When In$_3$P$_2$As [No. 25] (biaxially strained by -2% in the (001) plane) is calculated with PBE0, the calculated band gap is 1.68 eV. We ran r²SCAN on tetragonal Mo2B [I4/mcm] (+2% biaxial strain in the (001) plane, other dimensions held) and found that its calculated band gap is 0.00 eV. When unstrained Mo2B (I4/mcm) is measured, the band gap is 0 eV (a metal, no gap). When SnSi9 [I-4m2] (+1% uniaxial strain along [001]) is calculated with LAK, the calculated band gap is 0.84 eV. When Li4PbN2 [I41/amd] is calculated with PBEsol, the calculated band gap is 0.18 eV. When BeCd$_2$ZnSe$_4$ [No. 6] is calculated with PBE0@PBE, the calculated band gap is 2.52 eV. When BaNiO3-type barium titanium trisulfide (under an applied pressure of 4.5 GPa) is calculated with PBE, the calculated band gap is 0.00 eV. When BaTiS3 (P63/mmc) at ambient pressure is measured, the band gap is 0.27 eV (lowest infrared absorption edge). We ran HSE06@PBE on ordered Hf$_{0.5}$Zr$_{0.5}$O$_2$ [No. 4] and found that its calculated band gap is 5.65 eV. We ran PBE on NbSnS$_2$Se$_2$ [No. 10] and found that its calculated band gap is 0.00 eV. We ran LDA on ordered Si$_{0.5}$Ge$_{0.5}$ [No. 11] and found that its calculated band gap is 0.45 eV. Experimentally, Si0.5Ge0.5 (alloy, amorphous) has an optical gap of 1.45 eV (film, hydrogenated a-Si,Ge:H, about 50 at.% Ge, glow discharge, Tauc plot). We ran PBE0@PBE on cubic pyrochlore lead pyrotantalate and found that its calculated band gap is 3.70 eV. When HfO2 [P42/nmc] (+3% uniaxial strain along [001]) is calculated with GW (G0W0 from PBE), the calculated band gap is 6.36 eV. When unstrained HfO2 (phase not stated) is measured, the band gap is 5.78 eV. We ran HSEsol on SnHfS4 [P-3m1] (on the lattice of SnPtS4) and found that its calculated band gap is 0.95 eV.